First-principles data

Compound & Symmetry & System & Theory & Remark & Result & measured \\
\hline
HfZr$_2$O$_6$ & P$\bar{3}$m1, no. 164 & same cell size and shape as Zr$_2$TiO$_6$ & r2SCAN & - & hole mass (harmonic mean over directions) 0.704 m_e & - \\
Pb$_2$CdTe$_3$ & P$\bar{3}$m1, no. 164 & - & rSCAN & - & hole mass (harmonic mean over directions) 0.445 m_e & - \\
Al$_3$GaInN$_5$ & R3m, no. 160 & under biaxial strain of -1% in the (0001) plane & r2SCAN & - & hole mass (harmonic mean over directions) 0.719 m_e & - \\
LuH3O3 & P63 & +3% biaxial strain in the (11-20) plane & PBE & - & hole mass (harmonic mean over directions) 1.097 m_e & - \\
GaInS$_2$ & - & 2D sheet, biaxially strained in plane by +2% & PBE & doubtful & hole mass (harmonic mean over directions) 2.862 m_e & - \\
TlKI$_2$ & P$\bar{3}$m1, no. 164 & - & r2SCAN & - & hole mass (harmonic mean over directions) 1.168 m_e; shear modulus (Hill average) 5.82 GPa; Young's modulus (Hill average) 15.35 GPa; elastic constant C11 18.32 GPa; elastic constant C12 11.51 GPa & - \\
MgZnO2 & P3m1 & - & PBE & - & hole mass (harmonic mean over directions) 0.816 m_e & - \\
cubic cesium lead tribromide & Pm$\bar{3}$m, no. 221 & - & BLYP & - & hole mass (harmonic mean over directions) 0.172 m_e & CsPbBr3 (Pnma): hole mass = 0.24 m_e (single crystal, angle-resolved photoelectron spectroscopy) \\
rocksalt sodium hydride & - & uniaxial strain ε = +1.2% along [001] & PBE+D3(BJ) & doubtful & hole mass (harmonic mean over directions) 1.480 m_e & - \\
Mo$_3$WS$_8$ & Pmm2, no. 25 & under biaxial strain of +1% in the (010) plane & optB86b-vdW & - & hole mass (harmonic mean over directions) 0.718 m_e & - \\
LaBa$_2$SbO$_6$ & R$\bar{3}$, no. 148 & under biaxial strain of +1% in the (0001) plane & r2SCAN & - & hole mass (harmonic mean over directions) 6.760 m_e; energy relative to the unstrained cell 2.115 meV/atom; mean in-plane stress, positive in tension 2.098 GPa & - \\
silver aluminum disulfide & P3m1, no. 156 & uniaxial strain ε = +2% along [1$\bar{1}$00] & PBEsol & doubtful & hole mass (harmonic mean over directions) 0.688 m_e & - \\
GaIn$_3$S$_6$ & R3, no. 146 & under biaxial strain of +3% in the (0001) plane & r2SCAN & - & hole mass (harmonic mean over directions) 0.756 m_e; energy relative to the unstrained cell 19.65 meV/atom; mean in-plane stress, positive in tension 4.722 GPa & - \\
NbYMg$_4$O$_8$ & I$\bar{4}$, no. 82 & - & PBE & - & hole mass (harmonic mean over directions) 3.917 m_e & - \\
AgH$_4$GaO$_4$ & P2/m, no. 10 & - & PBE+D3 & - & hole mass (harmonic mean over directions) 2.517 m_e & - \\
Zn$_5$Mg$_3$O$_8$ & P3m1, no. 156 & uniaxial [1$\bar{1}$00] strain of +3%, laterally clamped & PBEsol & - & hole mass (harmonic mean over directions) 0.756 m_e; energy relative to the unstrained cell 6.374 meV/atom; uniaxial stress, positive in tension 5.885 GPa & - \\